{"formula": "Cs3NaTiO4", "sg": "No. 62", "case": "temperature: 300", "xc": "DFT-r2SCAN", "κL along the highest-κ direction at 300 K (r2SCAN, BTE) [W/m-K]": 0.58, "directionally averaged lattice thermal conductivity κl at 300 K for a monoisotopic composition (Peierls–Boltzmann equation, r2SCAN) [W/m-K]": 0.54, "4-phonon to total scattering rate ratio for heat-carrying modes (phonon BTE, r2SCAN, 300 K) [%]": 16, "MFP below which phonons contribute 50% of κ_lat at 300 K (r²SCAN, BTE) [nm]": 1.3, "κ_lat along the a axis at 300 K from the phonon Boltzmann equation in r2SCAN [W/m-K]": 0.54, "κL along b at 300 K (r2SCAN, phonon BTE) [W/m-K]": 0.48}
{"formula": "δ-lithium aluminium oxide", "experiment": "density 3.51 g/cm³ (δ)", "xc": "DFT-r2SCAN", "density ρ [g/cm3]": 3.51, "decomposition energy (negative if stable) [meV/atom]": 32}
{"formula": "Ba2Sb", "sg": "No. 139", "xc": "r²SCAN, from the optical spectrum", "free-carrier plasma frequency ωp [eV]": 1.97}
{"formula": "HfBeB", "sg": "No. 109", "xc": "linear response in PBEsol", "EPC constant λ": 0.45}
{"formula": "CsNbWO6", "sg": "No. 46", "xc": "DFT-r2SCAN", "ion-clamped dielectric constant": 4.70, "lowest Γ-point optical vibrational wavenumber [cm⁻¹]": 25, "wavenumber of the highest vibrational mode at the Brillouin zone center with TO–LO splitting [cm⁻¹]": 965, "mean polar phonon frequency [cm⁻¹]": 30}
{"formula": "LaPSe", "sg": "No. 11", "xc": "DFT-r2SCAN", "net magnetization [μ_B/atom]": 0.00}
{"formula": "RbLiPb2Te3", "sg": "No. 160", "xc": "DFT-r2SCAN", "static dielectric constant κ": 25.4}
{"formula": "Fr2SiF6", "sg": "No. 225", "xc": "DFT-HSE06", "ion-clamped dielectric constant": 1.96, "lowest Γ-point optical vibrational wavenumber [cm⁻¹]": 44, "wavenumber of the highest vibrational mode at the Brillouin zone center with TO–LO splitting [cm⁻¹]": 770}
{"formula": "RuSi2P2", "sg": "No. 9", "xc": "DFT-r2SCAN", "mean atomic volume [Å³ per atom]": 16.0}
{"formula": "K3Mg2Cl7", "sg": "No. 139", "xc": "r²SCAN+rVV10", "mean atomic volume [Å³ per atom]": 25.5}
{"formula": "LiB2CN", "sg": "Pbcm", "xc": "DFT-HSE06", "calculated smallest direct band-gap energy Eg,dir [eV]": 2.59}
{"formula": "dipotassium tritelluride", "sg": "No. 71", "xc": "r²SCAN+rVV10 with independent particles and HSE06's gap", "high-frequency dielectric constant ε∞ in the independent-particle approximation": 10.60, "polarization-dependent absorption edge shift [eV]": 1.26, "maximum theoretical power conversion efficiency (PCE) of a solar absorber layer 500 nm thick [%]": 19.1}
{"formula": "SrWO3", "sg": "No. 221", "xc": "DFT-PBEsol", "mean atomic volume [Å³ per atom]": 12.4}
{"formula": "Ba3CaLa8Se16", "sg": "P-4", "xc": "r²SCAN+rVV10", "lowest Γ-point optical vibrational wavenumber [cm⁻¹]": 56, "wavenumber of the highest vibrational mode at the Brillouin zone center with TO–LO splitting [cm⁻¹]": 212}
{"formula": "Hf2NF2", "sg": "No. 164", "xc": "r²SCAN+rVV10, for the best-conducting or the mean polarisation", "energy of the lowest-lying plasmon mode for the most conducting or the mean polarization [eV]": 5.14}
{"formula": "ThGa2", "sg": "No. 191", "experiment": "volume 22.17 Å³/atom (diffraction)", "xc": "DFT-r2SCAN", "mean atomic volume [Å³ per atom]": 22.2}